Q: What does an optimally tuned hybrid (PBE-based, with a spin-orbit correction) give for Mg3HgTe4 (P-43m)?
A: The offset of the lowest direct gap above the band gap, calculated with the optimally tuned hybrid is 0.00 eV.

Q: What does r²SCAN with the coupling to phonons give for scandium digermanide (Cmcm)?
A: The electronic specific heat coefficient γ calculated with r2SCAN is 3.90 mJ/(mol K²).

Q: What does the Boltzmann equation for a metal (on r²SCAN's electron-phonon coupling, with PBEsol's spin-orbit correction) give for zirconium tin carbide MAX phase?
A: The r2SCAN electron mean free path at room temperature, including any spin-orbit correction is 8.8 nm, the intrinsic (phonon-limited) resistivity ρ at room temperature is 17.93 μΩ·cm, the electrical resistivity of a square nanowire 8 nm wide at room temperature (r2SCAN, with any SOC correction) is 26.1 μΩ·cm, the Drude relaxation time at room temperature (r2SCAN, with any spin-orbit correction) is 11.5 fs, the resistivity anisotropy ρ_max/ρ_min (r2SCAN, with any spin-orbit correction) is 2.27 and the electrical resistivity due to phonon scattering at room temperature in the direction of highest conductivity (r²SCAN plus any spin-orbit coupling correction) is 14.59 μΩ·cm.

Q: What does r²SCAN with the coupling to phonons give for Ti3AlC4 (Pm-3m)?
A: The γ (r2SCAN, with SOC correction if any) is 9.00 mJ/(mol K²).

Q: What does r²SCAN give for Tm2Cu2Hg (P4/mbm) (remark: 4f moments left out)?
A: The maximum on-site magnetic moment is 0.02 μ_B, the magnetization is 0.02 T and the magnitude of the spin polarisation P at the Fermi energy is 0.00 %.

Task: estimate the r²SCAN result for Li₇SbO₆ (R3).
Answer: phononic thermal conductivity κph parallel to the crystallographic a axis at room temperature from the BTE at the r2SCAN level 4.37 W/m-K, b-axis lattice thermal conductivity at room temperature from the Boltzmann transport equation with r2SCAN 4.37 W/m-K, phonon thermal conductivity along the c axis at room temperature from r2SCAN Boltzmann transport calculations 6.01 W/m-K, cutoff MFP giving half of the total lattice thermal conductivity at room temperature by the BTE with the r2SCAN meta-GGA 25.2 nm, average lattice thermal conductivity κL at room temperature without isotope scattering (Boltzmann transport equation, r2SCAN) 4.94 W/m-K and proportion of heat-carrying phonon scattering due to four-phonon interactions in an r2SCAN BTE calculation at room temperature 6.9 %

Task: estimate the r²SCAN result for ZnBeTe2 (I-42d) (temperature: 300).
Answer: phonon thermal conductivity along the c axis at room temperature from r2SCAN Boltzmann transport calculations 15.05 W/m-K

Task: estimate the r²SCAN result for SrTiN₂ (P4/nmm) (remark: without LO-TO splitting).
Answer: highest Γ-point phonon frequency 824 1/cm

Q: What does r²SCAN give for BeZnSn₂Sb₄ (I-4)?
A: The bulk modulus K is 50 GPa.

Q: What does AMSET without the carriers' screening of phonons (r²SCAN's bands fitted to HSE06's, with spin-orbit coupling) give for RaNb₈O₁₄ (Pbam)?
A: The POP share of the total hole scattering rate at 600 K (pure crystal) is 88 %, the thermoelectric power factor (PF) anisotropy ratio, best/worst axis, with hole doping optimized for the best axis (AMSET, T = 600 K) is 2.9, the p-type PF_max (AMSET, best axis, 600 K) is 4.6 μW/(cm K²), the electrical conductivity σ computed with AMSET for 10¹⁹ cm⁻³ hole doping at 600 K is 2 S/cm and the AMSET carrier mobility at a p-type doping level of 10¹⁹ cm⁻³ and T = 600 K is 1 cm²/(V s).

Q: What does r²SCAN give for NiV₂S₄ (C2/m)?
A: The crystallographic density Dx is 4.26 g/cm3, the energy above the convex hull of competing phases is 10 meV atom⁻¹, the cohesive energy is 4.71 eV per atom and the DOS(EF) is 0.22 per eV per atom.

Task: estimate the the Boltzmann equation for a metal (r²SCAN, scaled by Ziman's formula, with PBEsol's spin-orbit correction) result for LaHfRh (I4/mmm) (spin-orbit: if heavy).
Answer: r2SCAN Ziman electron-phonon resistivity at 77 K, SOC-corrected where applicable 10.92 μΩ·cm

Task: estimate the strained cells' stresses (r²SCAN) result for Cu₂InGaTeS₃ (P1) (temperature: 600, bands: hse06, carriers: holes, doping: 19).
Answer: longitudinal modulus used as AMSET input 107 GPa

Task: estimate the r²SCAN+U result for thulium orthochromite (Pnma) (remark: 4f levels left out).
Answer: theoretical E_gap 3.03 eV
Experiment gives it an optical gap of 3.29 eV (from a Tauc plot for a direct gap, at an unstated temperature, by diffuse reflectance, on a powder).

Q: What does HSE give for thoreaulite (SnTa₂O₆)?
A: The magnetic moment per atom is 0.00 μ_B/atom.

Task: estimate the r²SCAN result for Mg₁₄HgCdO₁₆ (P4/mmm).
Answer: cutoff MFP giving half of the total lattice thermal conductivity at room temperature by the BTE with the r2SCAN meta-GGA 18.1 nm, average lattice thermal conductivity κL at room temperature without isotope scattering (Boltzmann transport equation, r2SCAN) 7.01 W/m-K and proportion of heat-carrying phonon scattering due to four-phonon interactions in an r2SCAN BTE calculation at room temperature 8.3 %

Q: What does r²SCAN+U give for α-sodium cobalt oxide?
A: The enthalpy of formation is -1.53 eV per atom.

Q: What does isotropic Eliashberg theory in r²SCAN give for ZrNb₂C₃ (P-3m1) (spin-orbit: if heavy)?
A: The superconducting transition temperature from isotropic Eliashberg theory is 8.3 K.

Task: estimate the G₀W₀@r²SCAN (with r²SCAN's spin-orbit coupling added) result for ordered Ga₀.₅Al₀.₅N (P3m1).
Answer: theoretical minimum direct band gap (G0W0+SOC) 4.74 eV and lowest direct bandgap relative to the fundamental bandgap (one-shot GW with spin-orbit interaction) 0.00 eV

Q: What does r²SCAN with the coupling to phonons give for Ti4N5 (I4/m)?
A: The electronic specific heat coefficient γ calculated with r2SCAN is 9.32 mJ/(mol K²).

Q: What does r²SCAN give for Ra₃Co(CN)₃ (P6₃/m)?
A: The magnetic moment per atom is 0.00 μ_B/atom.

Task: estimate the r²SCAN result for Hf₂CBi (P6₃/mmc).
Answer: cell volume per atom 18.1 Å3/atom

Q: What does r²SCAN give for Sc₄Ni₂InSi₄ (C2/m)?
A: The electron–phonon coupling constant times mean square phonon energy is 164 meV² and the Allen-Dynes logarithmic average frequency ωln (r2SCAN, any SOC correction included) is 21.9 meV.

Task: estimate the r²SCAN+rVV10 result for K₂TeS₂ (Cmc2₁).
Answer: static dielectric constant 10.1